Simulation summary

LDA gives La2MnAlO6 (C2/m) a density of states within about 0.2 eV of the Fermi level of 0.171 states/eV per atom, a spin polarisation near the Fermi level of 100 % and a largest spin moment on one atom of 3.721 μB. TPSS gives TaRu (R-3m) a density of states within about 0.2 eV of the Fermi level of 1.072 states/eV per atom and a mean Fermi velocity of 4.837 10⁵ m/s. PBE gives face-centered cubic palladium a density of states within about 0.2 eV of the Fermi level of 2.237 states/eV per atom, a mean Fermi velocity of 2.745 10⁵ m/s, a shear modulus (Hill average) of 44.23 GPa, a Young's modulus (Hill average) of 122.2 GPa, an elastic constant C11 of 204.2 GPa and an elastic constant C12 of 154.6 GPa. Experimentally, it has a shear modulus of 44 GPa (ultrasonic pulse-echo overlap), a Young's modulus of 117 GPa (cold worked), a C11 of 234 GPa and a C12 of 176.1 GPa (0 K, low-temperature limit). PBEsol predicts that Ag5CuSn2 (Pmm2) (-3% biaxial strain in the (010) plane) has a density of states within about 0.2 eV of the Fermi level of 0.277 states/eV per atom. PBEsol gives FeSi (P63/mmc) (started as NiAs type) a density of states within about 0.2 eV of the Fermi level of 0.910 states/eV per atom, a mean Fermi velocity of 3.690 10⁵ m/s, a shear modulus (Hill average) of 140.2 GPa, a Young's modulus (Hill average) of 349.4 GPa and an energy relative to the P213 structure of 182.6 meV/atom. When FeSi (P213) is measured, the shear modulus is 116.5 GPa (ultrasonic interferometry with synchrotron X-rays) and the Young's modulus is 310 GPa. PBEsol gives Ti2CuAl (Cmmm) (+3.6% uniaxial strain along [100], other dimensions held) a density of states within about 0.2 eV of the Fermi level of 1.121 states/eV per atom, a mean Fermi velocity of 2.790 10⁵ m/s, an energy relative to the unstrained cell of 7.866 meV/atom and a uniaxial stress, positive in tension of 5.353 GPa. LAK gives ReSTe (P-6m2) a density of states within about 0.2 eV of the Fermi level of 0.470 states/eV per atom, a spin polarisation near the Fermi level of 43.97 % and a largest spin moment on one atom of 1.134 μB. PBE predicts that CdSn3S3Te (Pmm2) (remark: doubtful) has a density of states within about 0.2 eV of the Fermi level of 0.091 states/eV per atom.